| crystal | space group | system | method | result | observed |
|---|---|---|---|---|---|
| LiCo2VO6 | C2/m | - | PBE+U | lattice constant a 4.899 angstrom; cell length b 8.477 angstrom; unit cell dimension c 5.210 angstrom; conventional unit-cell parameter β 103.9 deg | - |
| GaBP₂ | P3m1 | - | PBEsol | lattice constant a 3.489 angstrom; unit cell dimension c 11.82 angstrom; crystallographic density Dx 3.799 g cm⁻³; mean distance to the closest neighbouring atom 2.095 angstrom | - |
| ordered Ga₀.₅Al₀.₅N | P3m1 | under 0.5 GPa pressure | PBE | lattice constant a 3.171 angstrom; unit cell dimension c 5.142 angstrom; crystallographic density Dx 4.626 g cm⁻³; mean distance to the closest neighbouring atom 1.921 angstrom; average of the 4 shortest interatomic distances from the N site 1.938 angstrom | - |
| Pt₅PdGe₂Si | Amm2 | uniaxial strain ∥ [010]: +1.5% | r²SCAN | lattice constant a 3.604 angstrom; cell length b 11.60 angstrom; unit cell dimension c 6.511 angstrom; crystallographic density Dx 15.31 g cm⁻³; mean distance to the closest neighbouring atom 2.488 angstrom; shortest Pt–X distance (X in the first shell) 2.450 angstrom | - |
| Rb₄AsF | R3̄m | - | PBEsol | lattice constant a 6.047 angstrom; unit cell dimension c 19.64 angstrom; crystallographic density Dx 3.492 g cm⁻³; mean distance to the closest neighbouring atom 2.994 angstrom | - |
| PbAlS₂F | P4/mmm | - | PBEsol | lattice constant a 4.787 angstrom; unit cell dimension c 3.752 angstrom; crystallographic density Dx 6.129 g cm⁻³; mean distance to the closest neighbouring atom 2.316 angstrom; shortest Al–X distance (X in the first shell) 1.876 angstrom; longest Al–neighbour distance in the first coordination sphere 1.876 angstrom | - |
| BaAg₅ | P6/mmm | (0001) in-plane biaxial strain of +0.8% | PBEsol | lattice constant a 5.778 angstrom; unit cell dimension c 4.525 angstrom; crystallographic density Dx 8.588 g cm⁻³; mean distance to the closest neighbouring atom 2.898 angstrom; shortest Ba–X distance (X in the first shell) 3.336 angstrom; longest Ba–neighbour distance in the first coordination sphere 3.670 angstrom | unstrained BaAg5 (P6/mmm): a = 5.803, c = 4.612 Å (diffraction) |
| Sr₂TiSnO₆ | P4/mmm | - | PBEsol | lattice constant a 3.989 angstrom; unit cell dimension c 7.943 angstrom; crystallographic density Dx 5.752 g cm⁻³; mean distance to the closest neighbouring atom 2.123 angstrom | - |